* Mn6RuPdN2 [P4/mmm], +0.75% biaxial strain in the (001) plane: PBEsol (remark: doubtful) total magnetic moment per atom 1.21 Bohr magnetons per atom
* Ru11Mo [R32], -1% uniaxial strain along [1-100]: PET-OMAD-S (machine-learned potential) strain-induced change in total energy 1.956 meV atom⁻¹, stress along the uniaxial loading direction (positive for tension) -4.732 GPa
* Hg2La [P6/mmm]: PBE frequency of the lowest Γ-point optical mode (negative values denote imaginary frequencies) 41.75 cm^-1
* AlYO3 [P3m1]: r2SCAN CBM effective mass 0.41 mₑ
* VBiPb2O6 [P4/mmm], at 12 GPa: rev-vdW-DF2 (remark: not the ground state; doubtful) D(E_F) 0.347 states/eV per atom
* NbVNa2O6 [Fm-3m]: MACE-MPA-0 (machine-learned potential) (remark: without LO-TO splitting) highest-frequency Γ mode without LO–TO splitting 890 cm^-1
* Sb2Ge3O9, freestanding sheet, +0.5% uniaxial strain in its plane, at right angles to a shortest lattice vector: PBE0@PBE theoretical direct band gap 6.383 eV
* Cr2TiNa2O7 [Fmmm]: PBE+U E_f -2.37 eV per atom
* CsCl-type AlCo, at 5 GPa: revPBE (remark: without LO-TO splitting) highest-frequency Γ mode without LO–TO splitting 346 cm^-1
* WTaCN [P3m1]: PBEsol bulk modulus B_0 378 GPa
* GeTiCSn [P3m1], on the lattice of GeSiCSn: AM05 (remark: doubtful) mean density of states in a window of roughly ±0.2 eV centred on E_F 0.328 states/eV per atom
* CaCu3Ti4O12 [Im-3], +0.75% biaxial strain in the (001) plane: PBE highest spin magnetic moment among all atomic sites 0.559 μB, strain-induced change in total energy 1.312 meV atom⁻¹, mean in-plane stress (negative in compression) 3.010 GPa [experimental value: unstrained CaCu3Ti4O12 (Im-3): ordered moment 0.796 μB (for Cu, 2 K, four-circle neutron diffraction)]